DFT results

Within GGA-PBEsol, Al substituting for Ge in CdGeP2 (R3m) (1 in 7) is found to have a density of states within about 0.4 eV of the Fermi level of 0.248 states/eV per atom.
MoSeTe (R3m, no. 160) was studied in DFT-LDA, where its hole mass (harmonic mean over directions) equals 0.946 m_e.
A 2D sheet of SnBiSbTe₄ (R3m, no. 160) (1 layer) was studied in SCAN (remark: doubtful: it includes the strain energy of another functional's geometry), where its energy of formation equals -0.13 eV/atom.
A (010)-oriented surface of Ta₂NbC₃ (Immm, no. 71) (6.7 Å film) was studied in r²SCAN, where its density of states within about 0.2 eV of the Fermi level equals 0.354 states/eV per atom.
Within GGA-PBEsol, BaSrMgTeO₆ (F-43m, no. 216) is found to have a calculated widest gap near the Fermi level of 2.268 eV and a calculated gap between filled and empty levels of 2.268 eV.
Within HSE, CuInSSe (R3m) is found to have a calculated band gap of 0.32 eV. Experimentally, CuInSSe (alloy, I-42d) has a band gap of 1.2 eV.
Within GGA-PBEsol, a neutral Sn-on-Ge antisite (site 1 of 3) in SnGe (P3m1) (24-atom cell, Ge-rich) is found to have a defect formation energy of -0.07 eV.
Within HSE06@PBE, a (10-10)-oriented surface of 4H-SiC (10.7 Å film, hydrogen-capped) is found to have an electron affinity of 2.02 eV.
Within r²SCAN, an As_W⁰ center in TaWAs₄ (Cm, no. 8) (36-atom cell) is found to have a density of states within about 0.4 eV of the Fermi level of 0.295 states/eV per atom.
A (11-20)-oriented surface of KSr₂AsI₂ (P-6m2, no. 187) (6.7 Å film) was studied in PET-MAD-S 1.6 (machine-learned potential), where its surface energy equals 0.46 J/m2.
Within WC, a (001)-oriented surface of fcc Ti (12.3 Å film) (remark: doubtful: it includes the strain energy of another functional's geometry) is found to have a surface energy of 1.79 J/m2. Experiment gives Ti (phase not stated) a mean surface energy of 1.69 J/m² (at the melting point).
Ni₂GaBi (Pmn2₁, no. 31) was studied in MACE-MPA-0 (machine-learned potential) (remark: without LO-TO splitting), where its top optical phonon equals 216 cm-1.